monoclinic PbSe$_2$Te$_2$Zn$_3$ [Cm], lattice fixed to that of CdZn$_3$Se$_2$Te$_2$ | PET-OMAD-S (machine-learned potential) (remark: without LO-TO splitting) | top optical phonon 231 cm⁻¹
cubic Pt$_2$SnY [Fm$\bar{3}$m] | HSE06 (remark: without LO-TO splitting) | top optical phonon 177 cm⁻¹
rhombohedral Cd$_4$P$_2$RbSb [R$\bar{3}$m], lattice fixed to that of RbCd$_4$P$_2$As | r2SCAN (remark: without LO-TO splitting) | top optical phonon 282 cm⁻¹
tetragonal Au$_5$Ni [P4/mmm] | PBEsol (remark: without LO-TO splitting) | top optical phonon 219 cm⁻¹
Ba2Zn2OSe2F2 [I4/mmm] | SevenNet-l3i5 (machine-learned potential) (remark: without LO-TO splitting) | top optical phonon 285 cm⁻¹
Na2SrPbCl6 [R3], +2.25% shear strain between [11-20] and [1-100] | PBEsol (remark: without LO-TO splitting) | top optical phonon 221 cm⁻¹
MgHg2S3 [Cc], +1.2% uniaxial strain along [010] | HSE06 (remark: without LO-TO splitting) | top optical phonon 339 cm⁻¹
hexagonal Ag$_5$Pd [P$\bar{6}$2m], lattice fixed to that of Ag$_5$In | PBEsol (remark: without LO-TO splitting) | top optical phonon 157 cm⁻¹
rhombohedral La$_4$Sc [R$\bar{3}$m], external pressure of 2 GPa | PET-MAD-S 1.6 (machine-learned potential) (remark: without LO-TO splitting) | top optical phonon 141 cm⁻¹
tetragonal Ag$_2$GeMgO$_4$ [I$\bar{4}$] | MACE-MPA-0 (machine-learned potential) (remark: without LO-TO splitting) | top optical phonon 696 cm⁻¹
trigonal Al$_2$GaN$_4$Sc [P3m1] | PBEsol (remark: without LO-TO splitting) | top optical phonon 759 cm⁻¹
tetragonal AgLaSi [I4$_1$md], lattice fixed to that of LaZnSi | PBEsol (remark: without LO-TO splitting) | top optical phonon 345 cm⁻¹
rhombohedral As$_4$Ga$_4$InP [R3m], external pressure of 2 GPa | PET-OMat-S+D3(BJ) (machine-learned potential) (remark: without LO-TO splitting) | top optical phonon 366 cm⁻¹
tetragonal BCl [P4$_2$/nmc], external pressure of 1 GPa | r²SCAN+D3(BJ) (remark: without LO-TO splitting) | top optical phonon 1385 cm⁻¹ [measured: BCl (P42/nmc) at ambient pressure: highest zone-centre phonon 1302 cm⁻¹ (Raman and infrared spectroscopy)]
tetragonal Co$_2$FeRuSc$_2$Zr$_2$ [I4mm], (001)-plane biaxial strain: -1.2% | PET-OMat-S (machine-learned potential) (remark: without LO-TO splitting) | top optical phonon 297 cm⁻¹
orthorhombic Ca$_3$Co$_6$Lu$_2$Y [Cmmm] | PET-OMat-S (machine-learned potential) (remark: without LO-TO splitting) | top optical phonon 208 cm⁻¹
tetragonal As$_4$CuWZn$_2$ [I$\bar{4}$2m] | HSE06 (remark: without LO-TO splitting) | top optical phonon 268 cm⁻¹
orthorhombic Cd$_2$SSe$_3$Zn$_2$ [Amm2] | r2SCAN (remark: without LO-TO splitting) | top optical phonon 268 cm⁻¹
YCo3B2 [P6/mmm], at 15 GPa | PET-OMat-S (machine-learned potential) (remark: without LO-TO splitting) | top optical phonon 674 cm⁻¹
BaNa2Y [P4/mmm], on the lattice of BaCa2Y | MACE-MPA-0 (machine-learned potential) (remark: doubtful: it relaxed to a cell whose proportions differ from the given one's by over 8%; without LO-TO splitting) | top optical phonon 130 cm⁻¹
wurtzite BN, [11$\bar{2}$0], [1$\bar{1}$00] shear strain component = +1.5% | non-SCC DFTB (tight binding) (remark: without LO-TO splitting) | top optical phonon 964 cm⁻¹ [measured: unstrained BN (hexagonal, P63/mmc): highest zone-centre phonon 1370 cm⁻¹ (Lorentz oscillator parameters from literature infrared data)]
CsMg4PAs2 [P4/mmm], at 3 GPa | vdW-DF3-opt1 (remark: without LO-TO splitting) | top optical phonon 333 cm⁻¹
trigonal Ba$_2$LaS$_3$ [P$\bar{3}$m1], lattice fixed to that of Ca$_2$LaS$_3$ | HSE06 (remark: without LO-TO splitting) | top optical phonon 315 cm⁻¹
altaite (PbTe) | r2SCAN (remark: without LO-TO splitting) | top optical phonon 20 cm⁻¹ [measured: highest zone-centre phonon 31.7 cm⁻¹ (a transverse optical mode, at 300 K)]
Ba2MgCaSe4 [P2/m] | SevenNet-l3i5 (machine-learned potential) (remark: without LO-TO splitting) | top optical phonon 195 cm⁻¹
Ge2AlTaO6 [R-3m] | MACE-MPA-0 (machine-learned potential) (remark: without LO-TO splitting) | top optical phonon 764 cm⁻¹
NbTa2C2 [R-3m], on the lattice of NbV2C2 | r2SCAN (remark: without LO-TO splitting) | top optical phonon 767 cm⁻¹
tetragonal AsB$_2$Sb [P$\bar{4}$m2] | r2SCAN (remark: without LO-TO splitting) | top optical phonon 680 cm⁻¹
rhombohedral AgFe$_2$IO$_6$ [R3] | SevenNet-0 (machine-learned potential) (remark: without LO-TO splitting) | top optical phonon 647 cm⁻¹
orthorhombic Al$_2$Ta [Cmmm] | HSE06 (remark: without LO-TO splitting) | top optical phonon 381 cm⁻¹
stannite Ag$_2$S$_4$SnZn, under biaxial strain of +1% in the (110) plane, other dimensions fixed | HSE06 (remark: without LO-TO splitting) | top optical phonon 338 cm⁻¹
monoclinic In$_2$S$_4$Te [C2/m], under biaxial strain of -2.25% in the (001) plane, other dimensions fixed | rVV10 (remark: without LO-TO splitting) | top optical phonon 332 cm⁻¹